Ga2InYO6 (P-3m1, no. 164), on the lattice of ScInGa2O6 by GGA-PBEsol -> calculated E_gap 2.33 eV
Sb2Te3 (R-3m, no. 166), -1.5% biaxial strain in the (0001) plane by LDA -> V/N 31.0 Å^3/atom; vs lab value: unstrained Sb2Te3 (R-3m): volume = 31.24 Å³/atom (diffraction)
ordered K1.5Na0.5TeO3 (P-3, no. 147), -2.4% biaxial strain in the (0001) plane by MACE-MPA-0 (machine-learned potential) -> E_strained − E_unstrained 5.660 meV atom⁻¹, half-trace of the in-plane stress tensor (compression negative) -2.053 GPa
ZnCd2Te3 (Imm2, no. 44), +1.5% uniaxial strain along [001] by optB86b-vdW -> E_strained − E_unstrained 0.548 meV atom⁻¹, uniaxial tensile stress (negative in compression) 0.405 GPa
Cd2SSe (I212121) by GGA-PBEsol -> V/N 26.5 Å^3/atom
La2RuAlO6 (Fm-3m) by GGA-PBE -> DOS near EF (about ±0.2 eV) 0.422 states/eV per atom
Al5InAs6 (Pmm2, no. 25) by r²SCAN (remark: without LO-TO splitting) -> highest optical phonon frequency at Γ 383 1/cm
NbHfCN (R3m, no. 160) by GGA-PBEsol -> DOS near EF (about ±0.2 eV) 0.323 states/eV per atom, average Fermi velocity 6.813 10⁵ m/s, direction-averaged Drude plasma frequency 6.485 eV, unscreened plasma energy in the basal plane 7.065 eV, intraband plasma frequency ωp (E ∥ c) 5.133 eV, bulk resistivity × MFP, directional mean 8.978 10⁻¹⁶ Ω m²
GaCd3C (Pm-3m, no. 221) by r²SCAN -> B0 67 GPa
ordered Ge0.5Si0.5O2 (C2, no. 5), at 9 GPa by GGA-PBEsol -> maximum first-shell bond length around silicon 1.630 Å, ΔV/V0 -21.35 %
Fe2Sb3O7 (Cmc2_1, no. 36) by PBE+U -> total magnetic moment per atom 0.00 Bohr magnetons per atom
Al2Ga6NP7 (Pm, no. 6) by GGA-PBE -> lattice parameter a 9.319 Å, b 3.817 Å, lattice parameter c 9.330 Å, calculated density 3.738 g/cc, average distance from each atom to its closest neighbor 2.278 Å, cell angle beta (conventional cell) 109.8 degrees
PbHfO3 (P4mm) by GGA-PBEsol -> calculated density 10.28 g/cc, average distance from each atom to its closest neighbor 2.134 Å, lattice parameter a 4.098 Å, lattice parameter c 4.172 Å, mean bond length between the Hf site and its 5 nearest neighbours 2.048 Å
Sn4Co3Au (C2/m, no. 12) by PET-OMat-S (machine-learned potential) -> lowest zone-center optical phonon frequency (negative if imaginary) 63.82 1/cm
ordered Zr0.5Ti0.5Te2, freestanding sheet, -1.2% biaxial strain in its plane by HSE -> calculated E_gap 0.00 eV
CsCl-type TlCa (Pm-3m, no. 221), +3.38% shear strain between [001] and [110] by PET-OMat-S (machine-learned potential) -> E_strained − E_unstrained 2.955 meV atom⁻¹, σ_shear 0.933 GPa